With DFT-r2SCAN, we obtain for Au6ScTi (Pmm2) a Curie temperature of 62 K, a mean field temperature of 93 K and a Curie Weiss temperature of 93 K.

With DFT-r2SCAN, we obtain for the 197Au Mössbauer spectrum of HoAu3Al7 (R-3c) a quadrupole splitting (Au) of -0.71 mm/s, a field gradient Vzz (Au) of -6.02 ×10²¹ V/m² and a field gradient's asymmetry (Au) of 0.85.

With DFT-r2SCAN, we obtain for the 197Au nuclear gamma resonance (NGR) spectrum of AuCo2Ge4 (R-3m) a quadrupole splitting (Au) of -3.46 mm/s, a field gradient Vzz (Au) of -32.6 ×10²¹ V/m² and a field gradient's asymmetry (Au) of 0.00.

With DFT-r2SCAN, we obtain for Au4InBi (Cmcm) a field gradient's asymmetry (Bi) of 0.04.

With r2SCAN+SOC, we obtain for CrO8Re2 (C2/m) an orbital moments (spins along [1 0 0.46], Cr) of -0.059 μB, an orbital moments (spins along [1 0 0.46], Re) of -0.015 μB, an orbital moments (spins along [−0.12 0 1], Cr) of -0.026 μB and an orbital moments (spins along [−0.12 0 1], Re) of -0.005 μB.

With r2SCAN+rVV10 shifted to the HSE06 gap, we obtain for Rb3S3Zr (C2/m) an onset of direct absorption at 10 per μm of 1.53 eV.

Calculations on Cu2Sb (P4/nmm) with revTPSS yield a volume of 15.7 Å³/atom. Measurements on Cu2Sb (P4/nmm) find a volume of 16.28 Å³/atom (diffraction).

Calculations on Al on Sc's site in ScAlN2 (Pmc21) (in the growth that favours it most) with r2SCAN with HSE06 band edges (remark: Its formation energy is below zero at every Fermi level, so either the crystal takes up this defect in bulk, or a competing phase that would limit it isn't listed) yield a formation energy with Fermi level at valence band top (charge +1) of -0.49 eV and a formation energy with Fermi level at valence band top (charge 0) of -0.35 eV.

With DFT-HSE06, we obtain for a H interstitial defect in Sb2Se3 (C2/m) a transition level above valence band (+1/-1) of 0.65 eV and a transition level below conduction band (+1/-1) of 0.18 eV.

Calculations on P-site O in skutterudite IrP3 with DFT-HSE06 yield a transition level above valence band (0/-1) of 0.08 eV and a transition level below conduction band (0/-1) of 0.64 eV.

With r2SCAN+rVV10, we obtain for AgHg2AlTe4 (I-42m) a field gradient Vzz (Hg) of -1.91 ×10²¹ V/m², a field gradient's asymmetry (Hg) of 0.00, a quadrupole coupling size (Hg) of 17.8 MHz and a highest NQR line (Hg) of 8.92 MHz.

Calculations on delafossite CuO2Y (R-3m) with GW (G₀W₀@r2SCAN) yield a theoretical band gap of 4.21 eV. Experimentally, CuO2Y (phase not stated) has an optical gap of 3.5 eV.

With DFT-r2SCAN, we obtain for CoNi4Ta (P6/mmm) a spin wave stiffness of 305 meV Å² and an exchange stiffness of 2.2 pJ/m.

Calculations on Pb-site Gd in B1 PbS with r2SCAN+rVV10 with HSE06 band edges (remark: further charges may be stable; 4f levels left out) yield a transition level above valence band (+1/0) of 0.80 eV and a transition level below conduction band (+1/0) of 0.00 eV.

With r2SCAN with HSE06 band edges, we obtain for a Sn-on-Zn antisite in chalcopyrite N2SnZn (I-42d) (remark: further charges may be stable) a transition level above valence band (+1/0) of 1.17 eV.

With r2SCAN with HSE06 band edges, we obtain for O-site F in scheelite-type BaO4W (optimal growth conditions for forming the defect) a formation energy with Fermi level in mid gap of 0.52 eV.

With r2SCAN0, we obtain for B2 TiOs (Pm-3m) a formation energy of -1.01 eV/atom.

Calculations on Cu2HgSiSe3S (Cm) with DFT-r2SCAN yield a vibrational free energy (200 K) of 3 meV/atom.

With DFT-r2SCAN, we obtain for AuGa2YZn (I-4m2) a field gradient Vzz (Au) of -8.44 ×10²¹ V/m², a field gradient's asymmetry (Au) of 0.00, a quadrupole coupling size (Au) of 112 MHz and a highest NQR line (Au) of 55.8 MHz.

With DFT-r2SCAN, we obtain for the 197Au nuclear gamma resonance (NGR) spectrum of Au2GaZn4 (C2/m) a quadrupole splitting (Au) of -1.66 mm/s, a field gradient Vzz (Au) of -14.2 ×10²¹ V/m² and a field gradient's asymmetry (Au) of 0.78.

With DFT-r2SCAN, we obtain for the 193Ir Mössbauer spectrum of Sc2Mg2IrIn6 (P4/mmm) a quadrupole splitting (Ir) of 0.33 mm/s, a field gradient Vzz (Ir) of 2.12 ×10²¹ V/m² and a field gradient's asymmetry (Ir) of 0.00.

With DD-RSH-CAM, we obtain for Sb vacancy in Ga4AlSb5 (R3m) (site 3a at 0 0 0.25) a transition level above valence band (+1/-1) of 0.27 eV, a transition level below conduction band (+1/-1) of 0.80 eV, a transition level above valence band (-1/-3) of 0.60 eV and a transition level below conduction band (-1/-3) of 0.47 eV.

Calculations on the 193Ir nuclear gamma resonance (NGR) spectrum of Ir2Mg2Sn (C2/c) with DFT-r2SCAN yield a quadrupole splitting (Ir) of -3.18 mm/s, a field gradient Vzz (Ir) of -20.4 ×10²¹ V/m² and a field gradient's asymmetry (Ir) of 0.26.

With DFT-r2SCAN, we obtain for Sc11Pt4In9 (Cmmm) a field gradient Vzz (Pt) of 24.6 ×10²¹ V/m² and a field gradient's asymmetry (Pt) of 0.58.

Calculations on Sc2IrPd3Ge4 (P-4m2) with DFT-r2SCAN yield a quadrupole coupling size (Ir) of 117 MHz and a highest NQR line (Ir) of 58.6 MHz.

Calculations on O-site F in O2Sb2Se3Sr2 (C2/m) with DFT-HSE06 (remark: further charges may be stable; By its imaginary polar vibration the perfect crystal would distort at 0 K, and these numbers are for the undistorted form) yield a transition level above valence band (+1/-1) of 0.77 eV and a transition level below conduction band (+1/-1) of 0.39 eV.

With DFT-r2SCAN, we obtain for Na2IrH2F8 (C2/m) a theoretical band gap with spin-orbit coupling of 0.84 eV.

With r2SCAN+U, we obtain for Cs2CuNi3F12 (R-3m) a field gradient's asymmetry (Ni) of 0.05.

Calculations on amorphous Cu56Y21Si15Al8 with DFT-r2SCAN (remark: a learned potential made the glass; the density missed its lab check) yield a mean coordination by solid-angle shells of 11.450 and a mean bond length by solid-angle shells of 2.791 Å.

Calculations on CaMn2AsO4 (C2) with r2SCAN+U yield an electron effective mass of 0.90 m_e.

Calculations on Ge-site Sb in CaGeO3 wollastonite (2i, frac. coords. 0.23 0.11 0.32, growth conditions minimizing the defect's E_form) with r2SCAN with HSE06 band edges yield a formation energy with Fermi level at valence band top (charge +1) of -1.29 eV, a formation energy with Fermi level at valence band top (charge 0) of 1.86 eV and a formation energy with Fermi level at valence band top (charge -1) of 5.35 eV.

With r2SCAN+U, we obtain for B2CrF8 (C2/c) (at a temperature of 300 K) a frequency below which heat is carried (90%) of 305 cm-1.